When Ca₂AuGa₄Al₃ [P-4m2, No. 115] is calculated with DFT (r2SCAN), the mean atomic volume is 19.9 A^3/atom.
We ran DFT (r2SCAN) on CaYAg₁₀ [Pmmm, No. 47] and found that its mean atomic volume is 20.5 A^3/atom.
We ran DFT (r2SCAN) on Ba3La2Ge4 [P21/c] and found that its mean atomic volume is 32.5 A^3/atom.
When V₂ZnAl [P4/mmm, No. 123] is calculated with DFT (r2SCAN), the mean atomic volume is 14.3 A^3/atom.
When Sr₅In₂As₆ [Pbam, No. 55] is calculated with r²SCAN+rVV10, the mean atomic volume is 28.3 A^3/atom.
We ran r²SCAN+rVV10 on BiSbAs [Cm, No. 8] and found that its mean atomic volume is 29.1 A^3/atom.
We ran r²SCAN+U on SmCoB₅O₁₀ [P2₁/c, No. 14] and found that its mean atomic volume is 9.1 A^3/atom. When it is measured, the volume is 9.06 Å³/atom (diffraction).
When CsK₂CeI₆ [R3, No. 146] is calculated with r²SCAN+U, the mean atomic volume is 52.9 A^3/atom.